Computed values

Calculations on Zn4TeSe3 (space group P-43m) with PBEsol+D3(BJ) yield a me* of 0.08 m₀.
With DFT-PBE, we obtain for K4AgAuSb2 (space group C2/m) a mass density of 4.174 g/cc, an avg. NN distance rNN of 3.145 Å, a cell length a of 8.167 Å, a length of lattice vector b of 10.61 Å, a cell parameter along the c axis of 6.471 Å and an angle β between the conventional lattice vectors a and c of 90.58 deg.
With EAM (force field), we obtain for Ni3AgAl6 (space group P-3m1) an energy of mixing ΔE_mix (reference states: Ag2Al3 and Ni2Al3, both in space group P-3m1) of 14.24 meV atom⁻¹.
With DFT-PBE, we obtain for a neutral Li-on-Na antisite in Na4Li2MnCl8 (space group I4/mmm) (30-atom cell, from the pure elements) a defect formation energy of 0.02 eV.
With PBE0@PBE, we obtain for a (11-20)-oriented surface of Mg3SSeTe (space group P3m1) (thickness t = 6.4 Å) a conduction band minimum below the vacuum level of 2.73 eV.
With PBE+D3(BJ), we obtain for HfZr2SnSe8 (space group C2/m) an avg. interlayer spacing of 6.042 Å.
With r2SCAN+rVV10, we obtain for molybdenum-site antimony (Sb(Mo)) in TiNb2MoN4 (space group P-6m2) (1/4 substitution) a near-Fermi-level density of states (DOS, window half-width ≈ 0.4 eV) of 0.471 states/eV per atom.
Calculations on a (10-10)-oriented surface of NiFe (space group R-3m) (thickness t = 5.8 Å) with DFT (LDA) yield an electron work function of 4.61 eV.
With DFT-PBEsol, we obtain for a (11-20)-oriented surface of HgZnS2 (space group P3m1) (thickness t = 7.9 Å) an ionisation energy of 5.92 eV.
Calculations on Ga2TeSe (space group R3m) with HSE06@PBE yield a calculated bandgap energy of 0.73 eV. Experiment gives GaTe0.5Se0.5 (alloy, monoclinic, C2/m) a band gap of 1.8 eV (nanostructure, photoluminescence).
Calculations on a neutral phosphorus monovacancy (V(P)) (site 2 of 2) in Ga5N2P2As (space group R3m) (calculated in a cell of 40 atoms) with DFT-PBE yield a near-Fermi-level density of states (DOS, window half-width ≈ 0.4 eV) of 0.116 states/eV per atom.
With optB86b-vdW, we obtain for a (11-20)-oriented surface of MgZnO2 (space group P3m1) (thickness t = 6.5 Å) (remark: doubtful: it includes the strain energy of another functional's geometry) a γ_surf of 1.40 J m⁻².
Calculations on NaLi2S3 (space group Amm2) with PET-OMat-S (machine-learned potential) (remark: doubtful: the cell and its end members may not have kept one structure) yield an energy of mixing ΔE_mix (reference states: NaS and LiS, both in space group P-62m) of 34.95 meV atom⁻¹.
With PET-MAD-S 1.6 (machine-learned potential), we obtain for ZrSnSe4 (space group Imma) a B0 of 37 GPa.
Calculations on sulfur-site bromine (Br(S)) in a sheet of WS2 (tungsten disulfide) (1/24 substitution) with PET-OMAD-S (machine-learned potential) yield an energy of substitution of 1.26 eV.
With DFT-PBEsol, we obtain for a (11-20)-oriented surface of Li4Ag2InBi (space group R3m) (thickness t = 9.3 Å) a near-Fermi-level density of states (DOS, window half-width ≈ 0.2 eV) of 0.361 states/eV per atom.